NbPt₃S₆Se₂ (P3m1) by r2SCAN+D3(BJ) => cell volume per atom 20 A^3/atom
ordered Ge₀.₇₅Si₀.₂₅O₂ (Immm) by PET-OMAD-S (machine-learned potential) => cell volume per atom 9 A^3/atom
AlB₄Ta (P6/mmm) by DFT-PBEsol => cell volume per atom 9 A^3/atom
FrLi₃S₂ (P-3m1) by DFT-r2SCAN => cell volume per atom 34 A^3/atom
ordered Ta₀.₅Nb₀.₅NiGa (P-4m2) by DFT-r2SCAN => cell volume per atom 15 A^3/atom
AsGaSeSi (P3m1) by DFT (LDA) => cell volume per atom 23 A^3/atom
RbRhS₂ (R-3m) by SevenNet-0 (machine-learned potential) => cell volume per atom 22 A^3/atom
LaNiGe2Si (I4mm) by MACE-MPA-0 (machine-learned potential) => cell volume per atom 19 A^3/atom
AlCuHg₂S₂Se₂ (Fmm2) by TM => cell volume per atom 23 A^3/atom
Bi₂O₂S (P-3m1) by vdW-DF-cx => cell volume per atom 19 A^3/atom
MgCu2SiS4 (Pmn21) by PET-MAD-S 1.6 (machine-learned potential) => cell volume per atom 19 A^3/atom; vs experimental value: volume 18.83 Å³/atom (293 K, diffraction)
La₂MgSr (Fm-3m) by DFT-r2SCAN => cell volume per atom 37 A^3/atom
AlNb (Fd-3m) by DFT-PBEsol => cell volume per atom 16 A^3/atom
Ta2WIr (Fm-3m) by DFT-HSE06 => cell volume per atom 16 A^3/atom
D019 AlTi₃ by PET-MAD-S 1.6 (machine-learned potential) => cell volume per atom 17 A^3/atom; vs experimental value: volume 16.72 Å³/atom (300 K, diffraction)
3C-AlN by PBEsol+D3(BJ) => cell volume per atom 10 A^3/atom; vs experimental value: AlN (P63mc): volume 10.43 Å³/atom (diffraction)
AlAs₃B₂GaP (Pm) by DFT-HSE06 => cell volume per atom 18 A^3/atom
ordered Rb₀.₅K₂.₅P (P3m1) by DFT-PBEsol => cell volume per atom 35 A^3/atom
FeS (P4/nmm) by DFT (LDA) => cell volume per atom 15 A^3/atom; vs experimental value: volume 16.98 Å³/atom (diffraction)
CaO₆Sb₂Sn (R3) by DFT-r2SCAN (remark: doubtful) => cell volume per atom 16 A^3/atom
NS₃Y₄ (Cmmm) by DFT-HSE06 => cell volume per atom 19 A^3/atom
O₂Sn (P1) by PET-OMat-S (machine-learned potential) => cell volume per atom 28 A^3/atom; vs experimental value: O2Sn (P42/mnm): volume 11.91 Å³/atom (diffraction)
ordered Ga₀.₇₅Al₀.₂₅P₀.₂₅As₀.₇₅ (Pmm2) by mBEEF (remark: doubtful: the cell may not be fully relaxed) => cell volume per atom 22 A^3/atom
GaSbSn (P-3m1) by DFT-r2SCAN => cell volume per atom 31 A^3/atom
AgMn₂Nb₃ (P4/mmm) by SevenNet-0 (machine-learned potential) => cell volume per atom 16 A^3/atom
ordered BaS₀.₅Te₀.₅ (R3m) by DFT-r2SCAN => cell volume per atom 38 A^3/atom
MgPtSc (Cmcm) by MACE-MPA-0 (machine-learned potential) => cell volume per atom 19 A^3/atom
IrNiSi₄ (P4/mmm) by DFT-r2SCAN => cell volume per atom 14 A^3/atom
HP3-S₂Si by DFT-PBEsol => cell volume per atom 22 A^3/atom; vs experimental value: volume 21.34 Å³/atom (diffraction)
CuV₅ (Cmmm) by DFT-HSE06 => cell volume per atom 13 A^3/atom
Sr2PbO4 (I4/mmm) by DFT-HSE06 => cell volume per atom 16 A^3/atom; vs experimental value: Sr2PbO4 (Pbam): volume 15.47 Å³/atom (diffraction)
γ-TiCu (P4/nmm), +2.4% biaxial strain in the (100) plane by optB88-vdW => cell volume per atom 15 A^3/atom; vs experimental value: unstrained TiCu (P4/nmm): volume 14.22 Å³/atom (diffraction)